DFT results

formula; symmetry; system; theory; remark; volume [Å³ per atom]; experiment
orthorhombic Al4 Co1 Ir1; Cmmm; +0.75% uniaxial strain along [100]; PBEsol; -; 15.8; -
tetragonal Al5 Cu1 Mo1 W1; P4/mmm; -; EAM (force field); -; 16.1; -
V2Al; P42/mnm; -; PBE; -; 14.0; -
tetragonal ordered Cd0.2Zn0.8S; I-4m2; -; Stillinger-Weber (force field); -; 20.7; -
tetragonal Ca1 O4 Sr1 Ti1; I4mm; -3% biaxial strain in the (001) plane; PBE; -; 12.8; -
Cd2Zn4S3Te3; Cm; +3% biaxial strain in the (001) plane; PBE; -; 27.3; -
rhombohedral As1 B1 In1 N1; R3m; -; LDA; -; 14.5; -
Co3Cu2; P3m1; -; PBE; -; 11.3; -
Cr2TiS4; C2/m; -; SevenNet-0 (machine-learned potential); -; 17.0; -
rhombohedral Mo1 O12 Y6; R-3; -; PBE; -; 13.7; -
monoclinic Pd1 Pt3 Si4; Pm; +2.4% biaxial strain in the (100) plane; PBEsol; -; 15.2; -
B1 YP; -; -; PET-OMat-S (machine-learned potential); -; 22.8; volume = 22.57 Å³/atom (diffraction)
orthorhombic C1 Hf2 Si1; Pmmn; -; r2SCAN; doubtful; 15.6; -
cubic KSnI3; -; -; MACE-MPA-0 (machine-learned potential); -; 48.8; -
reidite (ZrSiO4); -; -; PBEsol; -; 9.8; volume = 9.81 Å³/atom (diffraction)
monoclinic ordered Sc0.75Ga0.25N; C2/m; at 6 GPa; r2SCAN; -; 10.7; -